DFT results

We ran PBE on tetragonal Ti<sub>2</sub>SrBaO<sub>6</sub> [No. 123] (at 6 GPa) and found that its unit-cell edge length a is 5.578 Å, its c-axis lattice parameter is 3.938 Å, its calculated density is 5.646 g/cm^3, its average nearest-neighbour interatomic distance is 2.132 Å, its shortest Ti–neighbor distance in the first coordination shell is 1.969 Å and its longest Ti–X distance (X = first-shell neighbor) is 1.972 Å.
We ran rVV10 on monoclinic Sn<sub>4</sub>Ge<sub>4</sub>Se<sub>7</sub>Te [No. 6] (+1% uniaxial strain along [100]) and found that its unit-cell edge length a is 9.117 Å, its unit-cell parameter b is 4.135 Å, its c-axis lattice parameter is 11.79 Å, its calculated density is 5.405 g/cm^3, its average nearest-neighbour interatomic distance is 2.716 Å and its shortest Te–neighbor distance in the first coordination shell is 2.822 Å.
We ran PBEsol on rhombohedral WZrLi<sub>2</sub>O<sub>6</sub> [No. 146] (-1.5% biaxial strain in the (0001) plane) and found that its unit-cell edge length a is 5.089 Å, its c-axis lattice parameter is 14.01 Å, its calculated density is 6.105 g/cm^3, its average nearest-neighbour interatomic distance is 1.932 Å, its shortest O–neighbor distance in the first coordination shell is 1.863 Å and its longest O–X distance (X = first-shell neighbor) is 2.279 Å.
When orthorhombic Ti<sub>2</sub>MnO<sub>5</sub> [No. 63] is calculated with PBE+U, the unit-cell edge length a is 3.749 Å, the unit-cell parameter b is 10.01 Å and the c-axis lattice parameter is 10.38 Å.
We ran PBEsol on rhombohedral NbTaLi<sub>2</sub>O<sub>6</sub> [No. 148] (+1% biaxial strain in the (0001) plane) and found that its unit-cell edge length a is 5.213 Å, its c-axis lattice parameter is 13.63 Å, its calculated density is 5.961 g/cm^3, its average nearest-neighbour interatomic distance is 1.990 Å, its shortest Ta–neighbor distance in the first coordination shell is 1.986 Å and its longest Ta–X distance (X = first-shell neighbor) is 1.986 Å.
When tetragonal ordered W<sub>0.5</sub>Mo<sub>0.5</sub>O<sub>3</sub> [No. 99] (-1.5% biaxial strain in the (001) plane) is calculated with PBE, the unit-cell edge length a is 5.251 Å, the c-axis lattice parameter is 4.168 Å, the calculated density is 5.430 g/cm^3, the average nearest-neighbour interatomic distance is 1.808 Å, the shortest O–neighbor distance in the first coordination shell is 1.708 Å and the longest O–X distance (X = first-shell neighbor) is 1.896 Å.
When tetragonal Fe [No. 139] is calculated with PBE, the unit-cell edge length a is 2.422 Å, the c-axis lattice parameter is 3.700 Å, the calculated density is 8.545 g/cm^3 and the average nearest-neighbour interatomic distance is 2.422 Å. Experimentally, Fe (α (bcc), Im-3m) has a density of 7.85 g/cm³.
When hexagonal CrWSe<sub>4</sub> [No. 187] is calculated with rev-vdW-DF2, the unit-cell edge length a is 3.254 Å, the c-axis lattice parameter is 12.91 Å, the calculated density is 7.736 g/cm^3, the average nearest-neighbour interatomic distance is 2.489 Å, the shortest Cr–neighbor distance in the first coordination shell is 2.439 Å and the longest Cr–X distance (X = first-shell neighbor) is 2.439 Å.
We ran rev-vdW-DF2 on orthorhombic Al<sub>3</sub>B<sub>5</sub>N<sub>8</sub> [No. 25] (at 4 GPa) and found that its unit-cell edge length a is 5.422 Å, its unit-cell parameter b is 6.037 Å, its c-axis lattice parameter is 4.808 Å, its calculated density is 2.607 g/cm^3, its average nearest-neighbour interatomic distance is 1.507 Å and its shortest B–neighbor distance in the first coordination shell is 1.384 Å.
When tetragonal Nb<sub>2</sub>TaTiN<sub>4</sub> [No. 123] is calculated with PBEsol, the unit-cell edge length a is 3.073 Å, the c-axis lattice parameter is 8.650 Å, the calculated density is 9.566 g/cm^3, the average nearest-neighbour interatomic distance is 2.134 Å, the shortest N–neighbor distance in the first coordination shell is 2.112 Å and the longest N–X distance (X = first-shell neighbor) is 2.213 Å.
When α-Ga4GeO8 [C2/m] (-1% biaxial strain in the (010) plane) is calculated with PBEsol, the unit-cell edge length a is 12.12 Å, the unit-cell parameter b is 3.035 Å, the c-axis lattice parameter is 9.315 Å, the calculated density is 5.669 g/cm^3, the average nearest-neighbour interatomic distance is 1.849 Å and the shortest Ga–neighbor distance in the first coordination shell is 1.823 Å. In experiments on Ga4GeO8 (C2/m), a = 12.169, b = 3.005, c = 9.414 Å (diffraction, on the paper's own axes).
When tetragonal VTaS<sub>5</sub> [No. 107] (at 0.5 GPa) is calculated with PBE, the unit-cell edge length a is 6.322 Å, the c-axis lattice parameter is 11.10 Å, the calculated density is 2.935 g/cm^3, the average nearest-neighbour interatomic distance is 2.233 Å, the shortest V–neighbor distance in the first coordination shell is 2.183 Å and the longest V–X distance (X = first-shell neighbor) is 2.252 Å.
When orthorhombic V<sub>3</sub>CsSbO<sub>9</sub> [No. 31] is calculated with PBE+U, the unit-cell edge length a is 3.927 Å, the unit-cell parameter b is 6.396 Å and the c-axis lattice parameter is 15.11 Å.
We ran PBE+U on tetragonal FeNiAgF<sub>6</sub> [No. 102] and found that its unit-cell edge length a is 5.011 Å and its c-axis lattice parameter is 9.627 Å.
When trigonal Ga<sub>2</sub>InScO<sub>6</sub> [No. 164] (-1% biaxial strain in the (0001) plane) is calculated with PBEsol, the unit-cell edge length a is 3.277 Å, the c-axis lattice parameter is 12.01 Å, the calculated density is 5.877 g/cm^3, the average nearest-neighbour interatomic distance is 1.975 Å, the shortest O–neighbor distance in the first coordination shell is 1.892 Å and the longest O–X distance (X = first-shell neighbor) is 2.180 Å.
When tetragonal CoRh<sub>5</sub>Gd<sub>2</sub>B<sub>2</sub> [No. 127] is calculated with PBE+U, the unit-cell edge length a is 9.533 Å and the c-axis lattice parameter is 3.193 Å.